With rMS-RPBEl, we obtain for CuIn (P6_3/mmc, hexagonal) a theoretical VBM–CBM gap of 0.0 eV.
With vdW-DF-cx, we obtain for SO2Cl2 (Fdd2, orthorhombic) (at 6 GPa) a theoretical VBM–CBM gap of 3.3 eV.
Calculations on Ni2In-type CaF2 with r2SCAN+D4 yield a theoretical VBM–CBM gap of 7.0 eV. When CaF2 (Fm-3m) is measured, the band gap is 12.6 eV.
With revM06, we obtain for MgHgS2 (P-4m2, tetragonal) a theoretical VBM–CBM gap of 3.6 eV.
With LDA, we obtain for LaYO3 (R-3, rhombohedral) a theoretical VBM–CBM gap of 3.8 eV.
Calculations on CsRbS (P4_2/mmc, tetragonal) with mBJ yield a theoretical VBM–CBM gap of 4.2 eV.
Calculations on Mg2CdZn2Se5 (R3m, rhombohedral) (+1% (0001) biaxial strain) with DD-r2SCANH yield a theoretical VBM–CBM gap of 2.8 eV.
With PBEsol+D3(BJ), we obtain for Zn2SiO4 (Cmmm, orthorhombic) a theoretical VBM–CBM gap of 1.9 eV. As measured, Zn2SiO4 (willemite, R-3) has a band gap of 5.4 eV.
With r2SCAN, we obtain for CaTiAu2Ge (I-4m2, tetragonal) a theoretical VBM–CBM gap of 0.0 eV.
With HSE06, we obtain for Ag2ScBSe4 (I-4, tetragonal) a theoretical VBM–CBM gap of 2.4 eV.
With PBEsol, we obtain for SrPbSn2O6 (R3, rhombohedral) (-1.6% uniaxial strain parallel to [0001]) a theoretical VBM–CBM gap of 2.3 eV.
Calculations on Nb2CuAl3 (R-3m, rhombohedral) with PBEsol yield a theoretical VBM–CBM gap of 0.0 eV.
Calculations on B4P2AsSb (Pmm2, orthorhombic) (at 15 GPa) with HSE06 yield a theoretical VBM–CBM gap of 1.2 eV.
With PBEsol+DMFT, we obtain for Hf3V3C5N (P4/mmm, tetragonal) a theoretical VBM–CBM gap of 0.0 eV.
Calculations on In4GeS3 (I4/mmm, tetragonal) (-1% uniaxial strain parallel to [100]) with HSE12 yield a theoretical VBM–CBM gap of 0.0 eV.
Calculations on NaTl4Br3I2 (C2/m) with HSE06 yield a theoretical VBM–CBM gap of 3.3 eV.
Calculations on MoWGe2Si2 (C2/m, monoclinic) with HSE06 yield a theoretical VBM–CBM gap of 0.0 eV.
Calculations on β-KrF2 with HSE06 yield a theoretical VBM–CBM gap of 4.8 eV.
With HSE06, we obtain for AgAl7 (Fmmm) a theoretical VBM–CBM gap of 0.0 eV.
With HISS, we obtain for LaSc2Ga3 (P4/mmm, tetragonal) (-1.6% (001) biaxial strain) a theoretical VBM–CBM gap of 0.0 eV.
With HISS, we obtain for MgHg2BeTe4 (P-4m2, tetragonal) a theoretical VBM–CBM gap of 1.8 eV.
Calculations on 2H-WSe2 (P6_3/mmc, hexagonal) (-1% uniaxial strain parallel to [0001]) with r2SCAN+rVV10 yield a theoretical VBM–CBM gap of 1.1 eV. As measured, unstrained WSe2 (2H, P63/mmc) has a band gap of 1.3 eV (time-resolved ARPES).
With HSE12, we obtain for Ba2HfTiRh2P4 (C222, orthorhombic) a theoretical VBM–CBM gap of 0.0 eV.
With r2SCAN+D3(BJ)-ATM, we obtain for InGaO3 (R3c, rhombohedral) (+0.75% (0001) biaxial strain) a theoretical VBM–CBM gap of 2.3 eV. Experiment gives unstrained InGaO3 (β-Ga2O3 type, C2/m) a band gap of 3.3 eV (approximate).